Formula  Symmetry  Case  Theory  Remark  Result  experimental value
CaLaSe2  P4/mmm  +1.5% biaxial strain in the (001) plane  r2SCAN  -  V/N 28.2 Å³ per atom  -
TaCo2Al5  I4/mmm  at 3 GPa  PBEsol  -  theoretical energy gap 0.00 eV  -
Al2SnTe  I-42d  -  r2SCAN  -  elastic stiffness c13 33.79 GPa; elastic stiffness c33 72.73 GPa; elastic stiffness c44 33.13 GPa; Poisson's ratio (Hill) 0.262; longitudinal acoustic velocity (polycrystalline average) 4.465 km/s; transverse elastic wave velocity in the polycrystal 2.535 km/s  -
TaFe6Ga  P4/mmm  +3% uniaxial strain along [001], other dimensions held  PBEsol  -  magnetic moment per atom 1.44 Bohr magnetons per atom  -
CuScS2  P-4m2  -  PET-OMat-S (machine-learned potential)  -  E_form -1.16 eV atom⁻¹  -
C6H8N3O5Re  P-1  at 4 GPa  HSE06+D3(BJ)  -  theoretical energy gap 4.17 eV  -
Fe5Pt4Mn  P4/mmm  -  r2SCAN  -  V/N 13.8 Å³ per atom  -
RbKLiP  P2_1/m  -  HSE06  -  electron effective mass m* 0.22 m_e  -
C15H15N3O2  P-1  at 4 GPa  HISS  -  theoretical energy gap 1.90 eV  -
KAsHf2O6  Amm2  -  PBEsol  -  mh* (harmonic average over directions) 1.839 m_e  -
C46H26Br6N8O12  P-1  at 3 GPa  rVV10  -  V/N 9.9 Å³ per atom  -
Ca2Cu2ZnO2S2  I4/mmm  +3% biaxial strain in the (100) plane  HSE06  -  theoretical Eg (direct) 2.147 eV  -
RhCo3  Imm2  -  HSE06  -  magnetic moment per atom 1.69 Bohr magnetons per atom  -
VCo2Pt  P4/mmm  -  AM05  -  V/N 11.8 Å³ per atom  -
MnCo7  Fm-3m  at 3 GPa  r2SCAN  -  electronic density of states near the Fermi level (within about 0.2 eV) 0.614 states/eV per atom; DOS spin polarization near EF -57.43 %; largest local magnetic moment (spin contribution) 3.359 Bohr magnetons  -
RuCo2NiAl2  P3m1  at 7.5 GPa  HSE06  -  electronic density of states near the Fermi level (within about 0.2 eV) 0.264 states/eV per atom; DOS spin polarization near EF -22.06 %; largest local magnetic moment (spin contribution) 1.586 Bohr magnetons  -
In2Si2O7  Fd-3m  at 15 GPa  PBEsol  -  V/N 9.1 Å³ per atom  In2Si2O7 (C2/m) at ambient pressure: volume = 11.89 Å³/atom (300 K, diffraction)
Sc5Ag4In  P4/mmm  -  TPSS  -  electronic density of states near the Fermi level (within about 0.2 eV) 0.864 states/eV per atom  -
LiVSe2  R3m  +1.5% biaxial strain in the (0001) plane  M11-L  doubtful: the gap is so narrow that the bands may be inverted  mh* (harmonic average over directions) 1.783 m_e  -
Ru2Ga2Ge  P-3m1  -  PBEsol  -  electronic density of states near the Fermi level (within about 0.2 eV) 0.506 states/eV per atom  -
WTa4C5  R3m  -  r2SCAN  -  electronic density of states near the Fermi level (within about 0.2 eV) 0.330 states/eV per atom  -
C12H12S4  P2_1/c  at 4 GPa  HSE06+D3(BJ)  -  theoretical energy gap 1.92 eV  -
Co2WAl2  I4/mmm  -  PET-OMat-S (machine-learned potential)  -  lowest zone-centre optic mode frequency (negative when imaginary) 86.04 cm-1  -
W2TiS5Te  Cm  -  r2SCAN+D3(BJ)  -  V/N 19.8 Å³ per atom  -
Ta2Co3NiSi6  R3m  -  MACE-MPA-0 (machine-learned potential)  without LO-TO splitting  highest Γ-point phonon frequency 362 cm-1  -
CO2  R-3c  at 2 GPa  r2SCAN+rVV10  -  mh* (harmonic average over directions) 3.760 m_e  -
Bi4Te4SeS  P2/m  -2.25% uniaxial strain along [010]  HSE06+D3  -  distance from bismuth to the furthest atom in its first coordination sphere 3.058 Å; average lateral strain 0.751 %  -
MgC2  P4_2/mnm  +1.6% biaxial strain in the (001) plane  r2SCAN  -  V/N 13.0 Å³ per atom  -
RuCo6Ag3  P3m1  +3.6% uniaxial strain along [1-100], other dimensions held  HSE06  -  theoretical energy gap 0.00 eV  -
SbSe2  C2/m  -  rVV10  -  V/N 28.6 Å³ per atom  -
Ba2ZrTiO6  P4/mmm  -  evGW0@PBEsol  -  theoretical Eg (direct) 4.096 eV; median of the energy distribution of optical transitions 10.06 eV  -
Co7Ag  P-6m2  +2.4% uniaxial strain along [11-20]  PBEsol  -  lattice parameter a 5.041 Å; lattice parameter c 4.020 Å; density ρ 9.609 g cm⁻³; nearest-neighbor distance averaged over all atoms 2.444 Å; shortest Ag–X distance (X in the first shell) 2.514 Å; distance from silver to the furthest atom in its first coordination sphere 2.585 Å  -